Simulation summary

1. LiV3Mn2O8 (space group C2/m): PBE+U cell length a 10.42 Å, unit-cell parameter b 6.097 Å, c-axis lattice parameter 6.107 Å, angle between the a and c axes of the conventional cell 125.4 degrees
2. InTaO4 (space group Cmmm), +2% biaxial strain in the (100) plane: DFT (PBE) cell length a 6.782 Å, unit-cell parameter b 7.239 Å, c-axis lattice parameter 3.229 Å, mass density 7.537 g/cc, mean nearest-neighbour (NN) spacing 2.032 Å, smallest first-neighbour distance of indium 2.146 Å
3. Cd4As2S (space group P3m1), -1% biaxial strain parallel to (0001): DFT (PBEsol) cell length a 4.408 Å, c-axis lattice parameter 11.72 Å, mass density 5.317 g/cc, mean nearest-neighbour (NN) spacing 2.510 Å, smallest first-neighbour distance of arsenic 2.465 Å, maximum distance from As to its first-shell neighbors 2.897 Å
4. Na3BiO4 (space group Cmmm): DFT (PBEsol) cell length a 6.712 Å, unit-cell parameter b 9.407 Å, c-axis lattice parameter 3.311 Å, mass density 5.432 g/cc, mean nearest-neighbour (NN) spacing 2.222 Å, smallest first-neighbour distance of sodium 2.358 Å
5. Rb2Zn3GeAs4 (space group C222): DFT (PBEsol) cell length a 5.756 Å, unit-cell parameter b 14.56 Å, c-axis lattice parameter 5.748 Å, mass density 5.099 g/cc, mean nearest-neighbour (NN) spacing 2.728 Å
6. InCuO (space group Cmme): DFT (PBE) cell length a 6.008 Å, unit-cell parameter b 8.357 Å, mass density 5.803 g/cc, mean nearest-neighbour (NN) spacing 2.019 Å
7. Ni3ZnNb2O9 (space group P3c1): PBE+U cell length a 5.197 Å, c-axis lattice parameter 14.25 Å
8. RuPdNi2Ge4 (space group Pm), -1.5% biaxial strain parallel to (001): DFT (PBEsol) cell length a 5.593 Å, unit-cell parameter b 3.173 Å, c-axis lattice parameter 6.314 Å, mass density 9.121 g/cc, mean nearest-neighbour (NN) spacing 2.393 Å, smallest first-neighbour distance of nickel 2.397 Å
9. PbSiGe2 (space group P3m1), at 1.5 GPa: DFT (PBE) cell length a 4.162 Å, c-axis lattice parameter 7.013 Å, mass density 6.008 g/cc, mean nearest-neighbour (NN) spacing 2.499 Å, smallest first-neighbour distance of germanium 2.416 Å, maximum distance from Ge to its first-shell neighbors 2.745 Å
10. ordered Ge0.5Si2.5N4 (space group Pm), -1.2% biaxial strain parallel to (001): DFT (PBE) cell length a 7.623 Å, unit-cell parameter b 2.920 Å, c-axis lattice parameter 7.770 Å, mass density 3.579 g/cc, mean nearest-neighbour (NN) spacing 1.742 Å, smallest first-neighbour distance of germanium 1.805 Å
11. L10 CoPt (space group P4/mmm), at 4.5 GPa: DFT (PBEsol) cell length a 2.644 Å, c-axis lattice parameter 3.631 Å, mass density 16.61 g/cc, mean nearest-neighbour (NN) spacing 2.606 Å, smallest first-neighbour distance of platinum 2.606 Å, maximum distance from Pt to its first-shell neighbors 2.644 Å [expt.: CoPt (P4/mmm) at ambient pressure: a = 2.691, c = 3.684 Å (diffraction); CoPt (phase not stated) at ambient pressure: density = 15.7 g/cm³ (X-ray density)]
12. GdRuGeSi (space group Immm): PBE+U cell length a 4.088 Å, unit-cell parameter b 9.098 Å, c-axis lattice parameter 16.21 Å
13. TiSi3O8 (space group R3m): DFT (PBEsol) cell length a 5.380 Å, c-axis lattice parameter 26.95 Å, mass density 1.918 g/cc, mean nearest-neighbour (NN) spacing 1.630 Å, smallest first-neighbour distance of titanium 1.770 Å, maximum distance from Ti to its first-shell neighbors 1.812 Å
14. AuAg3 (space group R-3m): DFT (PBEsol) cell length a 2.873 Å, c-axis lattice parameter 28.04 Å, mass density 12.94 g/cc, mean nearest-neighbour (NN) spacing 2.858 Å, shortest Au nearest-neighbor distance 2.873 Å
15. TiMoN2 (space group Cc), +0.75% biaxial strain parallel to (100): r2SCAN meta-GGA cell length a 5.704 Å, unit-cell parameter b 10.10 Å, c-axis lattice parameter 5.553 Å, mass density 7.135 g/cc, mean nearest-neighbour (NN) spacing 2.141 Å, smallest first-neighbour distance of nitrogen 2.118 Å
16. Fe2Ni (space group P-3m1), -3.6% biaxial strain parallel to (0001): DFT (PBE) cell length a 3.883 Å, c-axis lattice parameter 2.511 Å, mass density 8.628 g/cc, mean nearest-neighbour (NN) spacing 2.381 Å, smallest first-neighbour distance of nickel 2.407 Å, maximum distance from Ni to its first-shell neighbors 2.511 Å
17. Pb2SnNbO6 (space group P4/mmm), at 9 GPa: DFT (PBE) cell length a 4.054 Å, c-axis lattice parameter 8.085 Å, mass density 9.023 g/cc, mean nearest-neighbour (NN) spacing 2.173 Å, mean bond length between the Sn site and its 6 nearest neighbours 2.043 Å
18. PdNiZn2 (space group P4/mmm), -1.6% uniaxial strain along [110]: DFT (PBE) cell length a 2.983 Å, c-axis lattice parameter 5.978 Å, mass density 9.239 g/cc, mean nearest-neighbour (NN) spacing 2.553 Å, smallest first-neighbour distance of palladium 2.651 Å, maximum distance from Pd to its first-shell neighbors 2.989 Å
19. NbMo3Se8 (space group Pmm2), +3% uniaxial strain parallel to [001]: r2SCAN+D3(BJ) cell length a 3.323 Å, unit-cell parameter b 12.79 Å, c-axis lattice parameter 5.968 Å, mass density 6.629 g/cc, mean nearest-neighbour (NN) spacing 2.541 Å, smallest first-neighbour distance of niobium 2.564 Å
20. WSnS2Te2 (space group P-6m2), at 6 GPa: PBE+D3(BJ) cell length a 3.135 Å, c-axis lattice parameter 14.64 Å, mass density 8.287 g/cc, mean nearest-neighbour (NN) spacing 2.767 Å, mean bond length between the Sn site and its 6 nearest neighbours 3.135 Å
21. ordered Sn0.25Ge0.5Si0.25O2 (space group P-1), -1% biaxial strain parallel to (001): DFT (PBEsol) cell length a 4.430 Å, unit-cell parameter b 5.249 Å, c-axis lattice parameter 5.324 Å, mass density 6.102 g/cc, mean nearest-neighbour (NN) spacing 1.837 Å, smallest first-neighbour distance of oxygen 1.778 Å
22. Ba2SrTi3O9 (space group Cmmm), at 8 GPa: r2SCAN meta-GGA cell length a 5.544 Å, unit-cell parameter b 16.61 Å, c-axis lattice parameter 3.916 Å, mass density 5.984 g/cc, mean nearest-neighbour (NN) spacing 2.114 Å, smallest first-neighbour distance of titanium 1.946 Å
23. Hf3SnO8 (space group P-4m2), at 4 GPa: r2SCAN meta-GGA cell length a 3.544 Å, c-axis lattice parameter 10.39 Å, mass density 9.950 g/cc, mean nearest-neighbour (NN) spacing 2.037 Å, smallest first-neighbour distance of hafnium 2.033 Å, maximum distance from Hf to its first-shell neighbors 2.038 Å
24. AuAg3In (space group R3m), -0.75% biaxial strain parallel to (0001): r2SCAN meta-GGA cell length a 3.000 Å, c-axis lattice parameter 35.62 Å, mass density 11.40 g/cc, mean nearest-neighbour (NN) spacing 2.904 Å, smallest first-neighbour distance of silver 2.872 Å, maximum distance from Ag to its first-shell neighbors 3.031 Å